We ran rVV10 on C5H7Cl2N5 [Pnma] and found that its theoretical min. direct gap is 2.575 eV.
When Tl2PbZn2S4 [C2/m] is calculated with B3LYP, the theoretical min. direct gap is 2.600 eV.
When Si3GeC2 [Cmc21] (+0.5% uniaxial strain along [100]) is calculated with HSE06, the theoretical min. direct gap is 2.200 eV, the m_h* (harmonic average over directions) is 0.618 m_0, the energy relative to the unstrained structure is 0.328 meV/atom and the uniaxial stress (tension positive) is 1.645 GPa.
We ran PBE0 on AsI6Li2Tl [R-3] and found that its theoretical min. direct gap is 3.329 eV.
We ran HSE06@PBE on ordered Ge1.5SnSi0.5N4 [Pm] and found that its theoretical min. direct gap is 2.802 eV.
When HfPbS3 [R3c] is calculated with B1WC, the theoretical min. direct gap is 2.232 eV.
When NaLiV2Se3S [C2/m] (+1.5% biaxial strain in the (001) plane) is calculated with GW (G0W0@HSE06), the theoretical min. direct gap is 1.120 eV.
We ran HSE06 on AsF6LiRb2 [Fm-3m] and found that its theoretical min. direct gap is 6.261 eV.
When C6H5BrN2 [P-1] is calculated with LDA, the theoretical min. direct gap is 1.740 eV.
We ran GW (G0W0@HSE06) on α-bismuth(III) oxide [P2_1/c] (-2% uniaxial strain along [100]) and found that its theoretical min. direct gap is 3.839 eV. When unstrained Bi2O3 (β, tetragonal, P-421c) is measured, the band gap is 2.58 eV.
We ran HSE06+D3 on Li4H16Sb3PC4O12 [P1] and found that its theoretical min. direct gap is 5.116 eV.
We ran rVV10 on r-boron nitride [R3m] (+3% shear strain between [1-100] and [11-20]) and found that its theoretical min. direct gap is 4.685 eV. Experiment gives BN (hexagonal (h-BN), P63/mmc) a smallest direct gap of 6.4 eV (film, 300 K, photocurrent spectroscopy).
We ran r2SCAN+D3(BJ) on Xe [P63/mmc] (at 1.5 GPa) and found that its theoretical min. direct gap is 7.092 eV. As measured, Xe (solid, Fm-3m) at ambient pressure has a band gap of 9.28 eV (exciton absorption spectrum).
When LiNaTa2Se6 [Amm2] is calculated with HSE06@PBE, the theoretical min. direct gap is 2.181 eV.
We ran PBEsol+D3(BJ) on Cd3Cl3P [Pm] (on the lattice of Cd3AsCl3) and found that its theoretical min. direct gap is 1.252 eV.
We ran r2SCANh on ordered Mg0.2Cd0.4Hg0.4Te [I-4m2] (-1% uniaxial strain along [001]) and found that its theoretical min. direct gap is 1.058 eV.
When CaH6LuNa [P-6] (+1.6% biaxial strain in the (11-20) plane, other dimensions held) is calculated with BEEF-vdW, the theoretical min. direct gap is 3.884 eV.
When Ca3LuNP2 [Immm] is calculated with AM05, the theoretical min. direct gap is 0.586 eV.
When O8SnSrV2 [P-3m1] is calculated with HSEsol (remark: doubtful: the cell's symmetry or starting geometry may have kept it from a lower structure), the theoretical min. direct gap is 4.862 eV.
We ran SOGGA on Pb5S7Sn2 [Immm] (on the lattice of Pb5Sn2Se7) and found that its theoretical min. direct gap is 0.228 eV.
We ran HSE06 on AgF6LuRb2 [Fm-3m] and found that its theoretical min. direct gap is 5.008 eV and its median optical transition energy is 16.43 eV.
We ran M06-SX on rhombohedral Sb2Te3 [R-3m] and found that its theoretical min. direct gap is 0.534 eV.
We ran HSE12s on BAl2P2As [P3m1] and found that its theoretical min. direct gap is 1.740 eV and its m_h* (harmonic average over directions) is 0.338 m_0.
When GaMgSSb [R3m] (on the lattice of CdGaSbS) is calculated with HSE06, the theoretical min. direct gap is 1.508 eV.
When C22H18B2 [P2_1/c] (at 2 GPa) is calculated with HSE06+D3, the theoretical min. direct gap is 2.920 eV and the m_h* (harmonic average over directions) is 2.405 m_0.
We ran MGGAC on HI3 [P2_1/m] (at 1.5 GPa) and found that its theoretical min. direct gap is 1.289 eV.
We ran HSE06+D3 on CSe2 (carbon diselenide) [P4_2/mnm] (at 0.5 GPa) and found that its theoretical min. direct gap is 2.978 eV.
We ran HSE06 on CaCl4Ge [C2/m] (on the lattice of CaSnCl4) and found that its theoretical min. direct gap is 4.086 eV.
When C4H8N2O2Se [P-1] is calculated with GW (G0W0@r2SCAN), the theoretical min. direct gap is 5.011 eV.
When ordered Al0.6Ga0.4P0.4As0.6 [Cm] is calculated with HSE06, the theoretical min. direct gap is 2.617 eV.
We ran r²SCAN on CdCu2S3SeSi [P1] and found that its theoretical min. direct gap is 1.447 eV.
We ran TM on CdAlF5 [Immm] (on the lattice of CuAlF5) and found that its theoretical min. direct gap is 5.743 eV.